Simulation summary

| compound | symmetry | case | lab value | functional | result |
|---|---|---|---|---|---|
| L12 FeNi3 | Pm-3m | - | volume 11.14 Å³/atom (diffraction) | DFT (r2SCAN) | volume 10.8 Å³/atom |
| Pb2SbVO6 | P4/mmm | - | - | DFT-PBE | density of states at the Fermi level 0.251 states/eV per atom; spin polarisation near the Fermi level 82.19 %; largest spin moment on one atom 1.476 μB |
| In4AsN3 | P-43m | - | - | DFT (r2SCAN) | shear modulus (Hill average) 41.20 GPa; Young's modulus (Hill average) 109.6 GPa; elastic constant C11 142.0 GPa; elastic constant C12 90.37 GPa; elastic constant C44 56.38 GPa; Poisson's ratio (Hill average) 0.330 |
| Ru2SrBaO6 | Amm2 | - | - | DFT (r2SCAN) | density of states within about 0.2 eV of the Fermi level 0.595 states/eV per atom |
| CdPbSSe | P4/mmm | - | - | SevenNet-l3i5 (machine-learned potential) | elastic constant C44 18.66 GPa; Poisson's ratio (Hill average) 0.299; longitudinal speed of sound in a polycrystal 3.640 km/s; transverse speed of sound in a polycrystal 1.950 km/s; elastic Debye temperature 219.8 K |
| Zn4SSe2Te | P3m1 | - | - | PBE0 | computed smallest direct gap 2.039 eV |
| Ni6Pt2GeSi7 | Pm | P = 5 GPa | - | DFT (r2SCAN) | density of states within about 0.4 eV of the Fermi level 0.267 states/eV per atom |
| HfSi3O8 | P-4 | - | - | MACE-MPA-0 (machine-learned potential) | volume 17.9 Å³/atom |
| ordered Sn0.25Ge0.75Se | Pm | (001) biaxial strain, ε = +3% | - | DFT (LDA) | volume 23.8 Å³/atom |
| zinc-blende ZnSe | F-43m | - | volume 22.55 Å³/atom (diffraction) | Stillinger-Weber (force field) | volume 22.8 Å³/atom |
| WTeO6 | P4/mmm | - | - | DFT-PBEsol | energy of formation -1.45 eV/atom |
| SnNbSe2Te2 | P2/m | (001) biaxial strain, ε = -4.5% | - | PBE+D3(BJ) | lattice constant a 5.842 Å; lattice constant b 3.509 Å; lattice constant c 7.260 Å; density 6.975 g/cm³; mean distance to the nearest neighbour 2.675 Å; shortest distance from Te to its first shell of neighbours 2.778 Å |